Q: What does MACE-MPA-0+D3(BJ) (machine-learned potential) give for anatase hafnium(IV) oxide?
A: The shear modulus (Hill average) is 45.41 GPa, the Young's modulus (Hill average) is 125.0 GPa, the energy relative to the P21/c structure is 45.08 meV/atom, the Poisson's ratio (Hill average) is 0.377, the longitudinal speed of sound in a polycrystal is 5.263 km/s and the transverse speed of sound in a polycrystal is 2.340 km/s.
Experiment gives HfO2 (P21/c) a shear modulus of 109.2 GPa (powder, sonic resonance at room temperature). Experiment gives HfO2 (monoclinic, P21/c) a Young's modulus of 240 GPa (298 K). Experiment gives HfO2 (phase not stated) a Poisson's ratio of 0.25 (bulk value).